DFT results

| formula | space group | theory | net moment [μB/atom] | measured |
|---|---|---|---|---|
| Heusler Co2FeSn | - | LDA | 1.28 | Co2FeSn (Fm-3m): saturation moment per atom 1.295 μB (film, 5 K, magnetometry) |
| rhombohedral Ba3CdCrO6 | R-3c | PBE+U | 0.00 | - |